DFT results

ZnGa4 (space group P4/nbm, tetragonal) by PBEsol → formation energy from the elements 0.04 eV per atom
Co2AgSn (space group Fm-3m, cubic) by LAK (remark: not the ground state; doubtful: the cell isn't fully relaxed) → formation energy from the elements 0.57 eV per atom
InGaSe2 (space group P-6m2) by LAK (remark: doubtful: it includes the strain energy of another functional's geometry) → formation energy from the elements -0.68 eV per atom
InWO3 (space group Pm-3m, cubic), Pm-3m starting model by PBE → formation energy from the elements -1.62 eV per atom
LaBiAl2O6 (space group P4/nbm, tetragonal) by LDA → formation energy from the elements -3.14 eV per atom
strontium disilicide (space group P4332, cubic) by r2SCAN (remark: doubtful: it includes the strain energy of another functional's geometry) → formation energy from the elements -0.42 eV per atom; vs experiment: SrSi2 (I41/amd): formation enthalpy = -120.9 kJ/mol, or -0.4177 eV/atom (298 K, Knudsen effusion mass spectrometry and weight loss)
Cd3NiO4 (space group I4mm) by rVV10 → formation energy from the elements -0.93 eV per atom
CdGeCS (space group Pmm2, orthorhombic) by PET-MAD-S 1.6 (machine-learned potential) → formation energy from the elements 0.22 eV per atom
Ag2CuAl (space group Pmm2, orthorhombic) by PBE+SOC (remark: doubtful: it includes the strain energy of another functional's geometry) → formation energy from the elements -0.05 eV per atom
SnGe (space group P-3m1, trigonal) by LDA (remark: doubtful: it includes the strain energy of another functional's geometry) → formation energy from the elements 0.04 eV per atom
NbFeB (space group P-62m, hexagonal) by MACE-MPA-0 (machine-learned potential) → formation energy from the elements -0.56 eV per atom
PbGeSTe (space group Pmm2) by PET-OMAD-S (machine-learned potential) → formation energy from the elements -0.23 eV per atom